Calculated properties

Within HSE06, F1 Mg2 N1 (space group R-3m) is found to have a computed direct band gap of 2.043 eV.

Cd1 Te1 (space group R3m) was studied in PBEsol (remark: doubtful), where its ε_∞ (isotropic average) equals 8.734 and its isotropically averaged refractive index n(λ → ∞) equals 2.955. Experimentally, Cd1 Te1 (F-43m) has an electronic permittivity of 7.1 and a refractive index of 2.75 (below the absorption edge).

Within LDA, Sc2CF2 (space group R-3m) (+2.25% biaxial strain in the (0001) plane) is found to have a computed VBM–CBM gap of 1.05 eV.

Within PBEsol, ilmenite CdSnO₃ (uniaxial strain ε = -1.5% along [11-20]) (remark: doubtful) is found to have a static dielectric constant ε_0 of 12.7.

Within r2SCAN, ScN (space group P-6m2) is found to have a V/N of 11.7 Å³/atom. In the lab, ScN (Fm-3m) shows a volume of 10.94 Å³/atom (diffraction).

Mg3 Pb1 S1 Se2 Te1 (space group Cm) was studied in PBEsol, where its ε_∞ (isotropic average) equals 6.494 and its isotropically averaged refractive index n(λ → ∞) equals 2.548.

Au4 Si1 (space group I-42m) was studied in r2SCAN+D3(BJ), where its V/N equals 17.7 Å³/atom.

As1 Cu2 Ge4 Sb5 (space group Cm) was studied in r2SCAN, where its ΔE_f equals 0.05 eV atom⁻¹.

C1 Hf1 Ti2 (space group Cmmm) was studied in PET-OMAD-S (machine-learned potential), where its V/N equals 15.2 Å³/atom.

Within r2SCAN, Al1 Ti1 Y1 (space group P4/nmm) (lattice fixed to that of YHfAl) is found to have a basal-plane ρ_e-ph at room temperature of 89.28 μΩ·cm, a ρ_c (phonon-limited, 300 K) of 122.7 μΩ·cm, a total EPC strength λ of 0.446 and a mean free path of electrons at room temperature of 2.313 nm.

Within HSE06, Be3 Se1 Te3 Zn1 (space group R3m) is found to have a computed VBM–CBM gap of 2.29 eV.

Within WC, Hf3ZrCN3 (space group Pm-3m) is found to have a density of states within about 0.2 eV of the Fermi energy of 0.281 states/eV per atom.